| crystal | symmetry | system | theory | remark | result | expt. |
|---|---|---|---|---|---|---|
| tetragonal Cd₂OTe | I4̄2d | - | HSE06 | - | formation energy from the elements -0.70 eV atom⁻¹ | - |
| inverse spinel magnesium indate | P4₁22 | - | r2SCAN+rVV10 | - | crystal density 6.09 g/cm^3; E_hull (compound itself excluded from the hull) 31 meV/atom; E_coh 4.83 eV atom⁻¹ | - |
| tetragonal Au₃AsS₄ | I4̄2m | - | r2SCAN | - | formation energy from the elements 0.11 eV atom⁻¹ | - |
| monoclinic Nb₂S₃ | P2₁/m | - | r2SCAN | - | shear modulus μ 49 GPa; Young modulus 124 GPa | - |
| monoclinic CsKGeS₃ | C2/m | - | r2SCAN+rVV10 | - | atomic volume 30.2 Å³ per atom | - |
| tephroite (dimanganese silicate) | - | neutral O vacancy defect, O-rich | r2SCAN+U | - | formation energy 5.83 eV | - |
| hexagonal Er₃CuSnS₇ | P6₃ | - | r2SCAN+rVV10 | - | atomic volume 20.5 Å³ per atom | - |
| monoclinic CaCuAs₂O₇ | P2₁/c | - | r2SCAN | - | magnetic moment 0.00 μ_B/atom | - |
| cubic Ag₃Sn₂Ge₃P₆ | I4̄3m | S in an interstitial position | the study of a defect (r2SCAN, against HSE06's band edges) | - | ΔE_f of the defect at midgap under optimal growth conditions for its formation 1.02 eV; interstitial formation energy at mid-gap (elemental reference) 0.18 eV | - |
| tetragonal digallium pentatelluride (Ga₂Te₅) | I4/m | (110) surface | HSE06, as a correction to r2SCAN+rVV10 | about 0.6 eV more on a face of like energy | HSE06 E_vac − E_VBM at the most stable surface 5.35 eV; electron affinity χ calculated with HSE06 3.84 eV | - |
| wurtzite lithium bromide | - | - | HSE06 | - | calculated lowest direct bandgap 6.13 eV; calculated band gap including spin-orbit coupling 5.97 eV; crystal density 2.86 g/cm^3; E_hull (compound itself excluded from the hull) -908 meV/atom | LiBr (Fm-3m): band gap 7.6 eV, density 3.464 g/cm³ (298 K, given as specific gravity); LiBr (NaCl structure, Fm-3m): band gap 7.95 eV |
| tetragonal ordered Mg₀.₄Cd₀.₆Se | I4̄m2 | substitutional Si impurity at the Se site | r2SCAN+rVV10, against HSE06's band edges | - | donor energy level below the bottom of the conduction band 1.41 eV | - |
| La3MoO6 | R-3 | - | r2SCAN+U | the magnetic order is undecided | magnetic moment 0.00 μ_B/atom | - |
| monoclinic titanium(IV) carbonate (Ti(CO₃)₂) | P2₁/c | - | DD-r2SCANH | - | DD-r2SCANH minimum direct gap minus fundamental gap 0.06 eV | - |
| tetragonal ScZr₂Si₂ | P4/mbm | - | r2SCAN+rVV10 | - | crystal density 5.04 g/cm^3; E_hull (compound itself excluded from the hull) 21 meV/atom; E_coh 6.05 eV atom⁻¹; total density of states (TDOS) at E_F 0.66 per eV per atom | - |
| orthorhombic RbCd₂Cl₅ | Cmcm | - | r2SCAN+rVV10 | - | wavenumber of the lowest optical phonon at the Γ point 30 cm⁻¹; ω_max(Γ) without LO-TO splitting 265 cm⁻¹ | - |
| monoclinic Sr₈Ca₁₅CrSb₁₆ | Cm | - | HSEsol | - | atomic volume 35.0 Å³ per atom | - |
| tetragonal LiBSe₂ | I4̄2d | - | HSE06 | - | calculated E_gap 2.83 eV | - |
| cubic ordered Mg₀.₇₅Hg₀.₂₅S | P4̄3m | - | PBE0 | - | calculated lowest direct bandgap 3.67 eV; crystal density 3.56 g/cm^3; E_hull (compound itself excluded from the hull) 18 meV/atom | - |
| monoclinic GdMoO₄F | P2₁/c | - | r2SCAN | - | crystal density 5.52 g/cm^3; E_hull (compound itself excluded from the hull) -5 meV/atom; E_coh 6.16 eV atom⁻¹ | - |
| FeTi16Sn3O40 | P1 | - | HSEsol | - | crystal density 4.86 g/cm^3; E_hull (compound itself excluded from the hull) 50 meV/atom | - |
| orthorhombic CdZn₂Te₃ | Imm2 | - | r2SCAN+rVV10 | - | atomic volume 30.1 Å³ per atom | - |
| cubic Y₃BBr₃(100) | I4₁32 | - | r2SCAN | - | γ_surf 0.58 J/m2 | - |
| NaScGe₂O₆ pyroxene | - | - | r2SCAN+rVV10 | - | magnetic moment 0.00 μ_B/atom | - |